First-principles data

MgScTi (space group P3m1)
functional: hybrid DFT (HSE06)
remark: without LO-TO splitting
ω_max(Γ): 259 cm⁻¹

Ti2GeN (space group P63/mmc)
functional: SevenNet-l3i5 (machine-learned potential)
remark: without LO-TO splitting
ω_max(Γ): 530 cm⁻¹

HfNb3P4 (space group Pm-3m)
functional: PET-OMAD-S (machine-learned potential)
remark: without LO-TO splitting
ω_max(Γ): 376 cm⁻¹

MgCdZn2Te4 (space group P-42m)
functional: DFT-PBEsol
remark: without LO-TO splitting
ω_max(Γ): 265 cm⁻¹

Co2NiSi3P6 (space group C2), at 4 GPa
functional: DFT (r2SCAN)
remark: without LO-TO splitting
ω_max(Γ): 547 cm⁻¹

Sn2CGe (space group P63mc)
functional: DFT (r2SCAN)
remark: without LO-TO splitting
ω_max(Γ): 546 cm⁻¹

Nb2W2CN3 (space group Pmm2)
functional: DFT-PBEsol
remark: without LO-TO splitting
ω_max(Γ): 639 cm⁻¹

Sn2Zn3O5 (space group R3m)
functional: SevenNet-0 (machine-learned potential)
remark: without LO-TO splitting
ω_max(Γ): 501 cm⁻¹

Ti6In2P (space group P-62m)
functional: PET-OMat-S (machine-learned potential)
remark: without LO-TO splitting
ω_max(Γ): 425 cm⁻¹

YLaInSn (space group F-43m), on the lattice of CaLaInSn
functional: BEEF-vdW
remark: without LO-TO splitting
ω_max(Γ): 106 cm⁻¹

manganese ditelluride (MnTe2) (space group P63/mmc)
functional: vdW-DF2
remark: not the ground state; without LO-TO splitting
ω_max(Γ): 194 cm⁻¹
experiment: MnTe2 (Pa-3): highest zone-centre phonon 183 cm⁻¹ (single crystal, polarised Raman scattering)

Rb4H2O2BrCl (space group Pm)
functional: SevenNet-l3i5 (machine-learned potential)
remark: without LO-TO splitting
ω_max(Γ): 3661 cm⁻¹